| Compound | Space group | measured | Theory | Remark | Result |
|---|---|---|---|---|---|
| RbBa2P5O15 | Pc | - | vdW-DF3-opt2 | - | heat of formation -2.59 eV/atom |
| α-diantimony tritelluride | - | static permittivity 168 (in the basal plane) | revPBE | it relaxed far from the starting structure | static relative permittivity 75.5 |
| Mn3Sn | P63/mmc | - | revPBE | - | total magnetic moment per atom 0.57 μB per atom |
| PbVO2(SeO3)F | Pbca | volume 14.46 Å³/atom (293 K, diffraction) | revPBE+D3 | - | volume per atom 14.8 Å³ per atom |